DFT results

At the HISS level, NiPbF6(10-10) (No. 148) (4.5 Å thick) shows a magnetic moment of 0.2 Bohr magnetons per atom.

At the PET-OMat-S (machine-learned potential) level, Pd3Al (No. 140) shows a volume of 15 A^3/atom.

According to MACE-MPA-0 (machine-learned potential), Rh substituting for Sn in SnS2 (I41/amd) (1 in 8) has a substitution energy E_sub of 0.0 eV.

At the r²SCAN level, the Zn_Mg defect in MgCu5 (No. 216) (substituted fraction x = 1/4) shows a substitution energy E_sub of 0.6 eV.

At the SOGGA level, RbSc5Se8 (No. 12) shows a calculated band gap of 1.0 eV.

At the PBEsol level, YTiO3 (No. 161) shows a volume of 12 A^3/atom. Experimentally, YTiO3 (Pnma) has a volume of 11.47 Å³/atom (127 K, diffraction).

At the r2SCAN+rVV10 level, the V_Mg^{0} defect (site 1 of 3) in Mg3CdZn4O8 (No. 156) (48-atom simulation cell, with respect to the elemental phases) shows an energy of formation of 8.8 eV.

At the HSE06 level, a (10-10) film of Sc2InN (about 14 Å thick (on the ordered crystal's own axes), with Ga for the outermost In) shows a density of states N(E) averaged over approximately E_F ± 0.2 eV of 0.485 states/eV per atom.

At the HSE06 level, the V_Pd^{0} defect in BaPdGeSi2 (No. 107) (45-atom host supercell) shows a density of states N(E) averaged over approximately E_F ± 0.4 eV of 0.322 states/eV per atom.

According to PBEsol, NaAg3ZrSeS3 (No. 160) has a formation enthalpy of -0.8 eV/atom.

At the r²SCAN level, ZrTiSiGe (No. 6) shows a shortest interatomic distance of 2.469 Å.

At the r²SCAN level, CaCoNiGe2(100) (No. 119) (4.0 Å thick) shows a work function Φ of 3.9 eV.

At the PBEsol level, the Mo_W^{0} defect in a sheet of WMoSeTe3 (36-atom host supercell) (remark: doubtful) shows an electron affinity χ of 3.9 eV.

According to EV93, MgCdIn4O8 (No. 12) has a calculated largest energy gap near the Fermi level of 0.912 eV and a calculated gap between the highest occupied and lowest unoccupied levels of 0.912 eV.

According to r²SCAN, the Cu_i^{0} defect in RuBr3 (No. 193) (24-atom host supercell) has a density of states N(E) averaged over approximately E_F ± 0.4 eV of 0.623 states/eV per atom.

At the r²SCAN level, BaAuIn3(100) (No. 107) (9.5 Å thick) shows a surface energy σ of 0.7 J m-2.